DFT results

AgSO4 in C2/c by DFT-HSE06 => volume 15.0 Å³/atom
Li2ZnGeSe4 in I-4 by HSEsol => volume 22.8 Å³/atom; vs measured: Li2ZnGeSe4 (Pc): volume = 23.15 Å³/atom (296 K, diffraction)
La4N2S3 in C2/m by DFT-PBE => volume 25.4 Å³/atom
GaCuScLu in P4/nmm, No. 129 by DFT-PBEsol => volume 18.5 Å³/atom
HfScLaBaO6 in R3, No. 146 by DFT-HSE06 => volume 14.0 Å³/atom
RbBaBi in Pnma by r²SCAN+rVV10 => volume 44.5 Å³/atom
CrVTeBr3 in Pmm2 by r²SCAN+U+rVV10 => volume 26.5 Å³/atom
PbTl4Te3 in I4/mcm, No. 140 by DFT-PBE => volume 34.1 Å³/atom; vs measured: volume = 31.96 Å³/atom (diffraction)
Nb3Ru in Cmmm by DFT-r2SCAN => volume 16.9 Å³/atom
Ga2TiI6 in P21/c by r²SCAN+D4 => volume 35.4 Å³/atom
Ca2MnFeO5 in Ima2 by r²SCAN+U => volume 12.3 Å³/atom
RbCs3Te4 in P-6m2, No. 187 by r²SCAN+rVV10 => volume 49.9 Å³/atom
Ni12YB6 in R-3m, No. 166 by DFT-r2SCAN => volume 9.9 Å³/atom
Pt2PdI6 in P-1, No. 2 by r²SCAN+rVV10 => volume 32.2 Å³/atom
NiLi2S2 in P-3m1, No. 164 by r²SCAN+rVV10 => volume 14.4 Å³/atom
S2O3Br3 in P1, No. 1 by r²SCAN+D4 => volume 26.6 Å³/atom